DFT results

According to DFT (r2SCAN), MgCdHg4Te6 in P3m1 (+1.5% biaxial strain in the (0001) plane) has a lattice parameter a of 4.709 angstrom, a cell parameter along the c axis of 22.36 angstrom, a D_calc of 6.592 g/cc, an average nearest-neighbor distance ⟨d_NN⟩ of 2.844 angstrom, a d_min(Te–first shell) of 2.807 angstrom and a longest center-to-vertex distance in the Te coordination polyhedron of 2.869 angstrom. At the DFT (r2SCAN) level, Ba4H4At3Cl in I4mm shows a lattice parameter a of 6.614 angstrom, a cell parameter along the c axis of 16.44 angstrom, a D_calc of 5.628 g/cc and an average nearest-neighbor distance ⟨d_NN⟩ of 2.959 angstrom. According to DFT (r2SCAN), B-Nb2O5 has a lattice parameter a of 12.79 angstrom, a lattice constant b of 4.893 angstrom, a cell parameter along the c axis of 5.578 angstrom, a D_calc of 5.224 g/cc, an average nearest-neighbor distance ⟨d_NN⟩ of 1.857 angstrom and a cell angle beta (conventional cell) of 104.6 °. When it is measured, a = 12.73 Å (crystal structure determination, on the paper's own axes) and the density is 5.29 g/cm³ (B, X-ray). At the hybrid DFT (HSE06) level, chalcopyrite ZnSnN2 (pressure: 2.5 GPa) shows a lattice parameter a of 4.721 angstrom, a cell parameter along the c axis of 9.517 angstrom, a D_calc of 6.641 g/cc, an average nearest-neighbor distance ⟨d_NN⟩ of 2.049 angstrom, a d_min(Sn–first shell) of 2.051 angstrom and a longest center-to-vertex distance in the Sn coordination polyhedron of 2.051 angstrom. According to DFT (r2SCAN), LaTaO4 in I4_1/a (pressure: 1.5 GPa) has a lattice parameter a of 5.391 angstrom, a cell parameter along the c axis of 11.54 angstrom, a D_calc of 7.604 g/cc, an average nearest-neighbor distance ⟨d_NN⟩ of 1.973 angstrom and a ⟨d⟩ from the Ta site to its 4 NNs of 1.868 angstrom. According to r2SCAN+D3(BJ), ScSiTe3 in P-31m has a lattice parameter a of 7.013 angstrom, a cell parameter along the c axis of 7.157 angstrom, a D_calc of 4.966 g/cc and an average nearest-neighbor distance ⟨d_NN⟩ of 2.554 angstrom. According to DFT (r2SCAN), trigonal BaSi2 in P-3m1 has a lattice parameter a of 4.057 angstrom, a cell parameter along the c axis of 5.376 angstrom, a D_calc of 4.193 g/cc, an average nearest-neighbor distance ⟨d_NN⟩ of 2.732 angstrom, a d_min(Ba–first shell) of 3.314 angstrom and a longest center-to-vertex distance in the Ba coordination polyhedron of 3.314 angstrom. In the lab, it shows a = 4.065, c = 5.347 Å (polycrystal, powder XRD) and a density of 4.26 g/cm³ (high-pressure form, EuGe2 type). At the DFT (r2SCAN) level, CsRbS in R-3m shows a lattice parameter a of 5.624 angstrom, a cell parameter along the c axis of 27.82 angstrom, a D_calc of 3.275 g/cc and an average nearest-neighbor distance ⟨d_NN⟩ of 3.378 angstrom. According to DFT (r2SCAN), In2AsN in P4/mmm has a lattice parameter a of 3.724 angstrom, a cell parameter along the c axis of 5.229 angstrom, a D_calc of 7.294 g/cc, an average nearest-neighbor distance ⟨d_NN⟩ of 2.615 angstrom, a d_min(In–first shell) of 2.615 angstrom and a longest center-to-vertex distance in the In coordination polyhedron of 2.633 angstrom. At the DFT (r2SCAN) level, CaLaPdCu in Amm2 shows a lattice parameter a of 4.394 angstrom, a lattice constant b of 4.058 angstrom, a cell parameter along the c axis of 11.01 angstrom, a D_calc of 5.906 g/cc and an average nearest-neighbor distance ⟨d_NN⟩ of 2.887 angstrom. According to DFT (r2SCAN), Al5P2AsSb2 in R3m has a lattice parameter a of 4.095 angstrom, a cell parameter along the c axis of 50.36 angstrom, a D_calc of 3.511 g/cc, an average nearest-neighbor distance ⟨d_NN⟩ of 2.464 angstrom, a d_min(Al–first shell) of 2.374 angstrom and a longest center-to-vertex distance in the Al coordination polyhedron of 2.658 angstrom. According to DFT (r2SCAN), Pd2AuZn3 in P4/mmm ((001) plane strained biaxially by +0.5%) has a lattice parameter a of 2.965 angstrom, a cell parameter along the c axis of 9.929 angstrom, a D_calc of 11.53 g/cc, an average nearest-neighbor distance ⟨d_NN⟩ of 2.653 angstrom, a d_min(Au–first shell) of 2.747 angstrom and a longest center-to-vertex distance in the Au coordination polyhedron of 2.965 angstrom.